Measurements on unstrained Sn (I4/mmm) find a volume of 29.51 Å³/atom (diffraction).
Task: estimate the GFN1-xTB (tight binding) result for bct Sn (space group I4/mmm) (-2.4% biaxial strain in the (110) plane) (remark: doubtful: it relaxed to a cell whose proportions differ from the given one's by over 8%).
Answer: atomic volume 19.8 Å³/atom

Q: What does PBE+U give for Ca₃Ni₂O₅ (space group Cm)?
A: The atomic volume is 12.7 Å³/atom.

Task: estimate the PET-OMAD-S (machine-learned potential) result for BaO₆PbZr₂ (space group P4/mmm) ((001) in-plane biaxial strain of -0.5%).
Answer: atomic volume 14.3 Å³/atom

Q: What does PBEsol give for Al₄Co₂MnNi (space group Cmmm) (Cmmm-type order, 43% pairs of dissimilar atoms)?
A: The atomic volume is 11.6 Å³/atom.